In3GaP3As (space group Amm2), +3% biaxial strain in the (001) plane
functional: DD-r2SCANH
calculated band-gap energy: 1.0 eV

YHBr2 (space group No. 194), (0001) biaxial strain, ε = +1.2%
functional: HSE06+D3
calculated band-gap energy: 4.7 eV

ZnHfN2 (space group I-42d), +2.4% biaxial strain in the (001) plane, other dimensions held
functional: GW (G0W0 from HSE06)
calculated band-gap energy: 3.4 eV

SrTe (space group No. 194), external pressure of 1.5 GPa
functional: DD-r2SCANH
calculated band-gap energy: 3.1 eV
experiment: SrTe (Fm-3m) at ambient pressure: smallest direct gap 3.6 eV (optical spectroscopy)

SiGe (space group Imm2), -2.4% biaxial strain in the (001) plane, other dimensions held
functional: evGW0@r2SCAN
calculated band-gap energy: 0.5 eV
experiment: Si0.5Ge0.5 (alloy, amorphous): optical gap 1.45 eV (film, hydrogenated a-Si,Ge:H, about 50 at.% Ge, glow discharge, Tauc plot)

PbMg4SeTe4 (space group No. 139), external pressure of 2 GPa
functional: HSE06
calculated band-gap energy: 0.9 eV

GaAl2P2As (space group No. 156)
functional: HSE06
calculated band-gap energy: 2.1 eV

Mg3Zn4Se7 (space group No. 146)
functional: r2SCAN
calculated band-gap energy: 2.4 eV